Within TASK, MgTe (space group P42/mnm) (-0.5% uniaxial strain along [100]) is found to have an onset of strong absorption (10 per μm) of 5.329 eV, a reflectance at 589 nm of 11.41 %, a refractive index at 589 nm of 2.020, an extinction coefficient at 589 nm of 0.000, a refractive index at 193 nm of 2.867 and an extinction coefficient at 193 nm of 1.864.
Within vdW-DF3-opt2, HfTaZr intermetallic (space group #74) (remark: doubtful: it includes the strain energy of another functional's geometry) is found to have an energy relative to the P3m1 structure of 143.3 meV/atom.
In the lab, Ni2CuSn (Fm-3m) shows a volume of 13.05 Å³/atom (diffraction). Within mBEEF, Ni₂CuSn intermetallic (space group #59) is found to have a volume of 12.8 Å³/atom.
Experimentally, CdO (Fm-3m) at ambient pressure has a density of 8.15 g/cm³ (293 K, crystalline). B2 cadmium monoxide (external pressure of 12 GPa) was studied in r2SCAN, where its lattice constant a equals 2.836 Å, its density equals 9.347 g/cm³, its mean distance to the nearest neighbour equals 2.456 Å, its shortest distance from Cd to its first shell of neighbours equals 2.456 Å, its longest distance from Cd to its first shell of neighbours equals 2.456 Å and its change in volume equals -6.444 %.
LaHfNO₂ (space group #51) was studied in LAK, where its volume equals 14.3 Å³/atom.
Cs2LiCrH6 (space group P-3m1) (spins alternating (10-10) planes) was studied in revTPSS, where its largest spin moment on one atom equals 2.928 μB.
Within HSE06, gallium orthovanadate (space group #13) (in the GaTaO₄ lattice) is found to have a calculated band gap of 2.72 eV.
LaAu₄Zn₃ intermetallic (space group #123) was studied in HSE06, where its density of states within about 0.2 eV of the Fermi level equals 0.366 states/eV per atom.
Within RS-DDH, LiAgCrO4 (space group I-4) (+3.6% uniaxial strain along [001]) is found to have a calculated smallest direct gap of 4.156 eV and a median energy of the optical transitions of 7.543 eV.
Within r2SCAN+D3(BJ), C8H24In2N2 (space group P21/c) (remark: doubtful: two programs disagree under rVV10) is found to have a volume of 9.5 Å³/atom.
K2MgBr2Cl2 (space group I4/mmm) was studied in r2SCAN+SOC (remark: doubtful), where its hole mass (harmonic mean over directions) equals 1.493 m_e.
Mg₆GeO₈ (space group #225) was studied in LDA, where its calculated smallest direct gap equals 4.339 eV.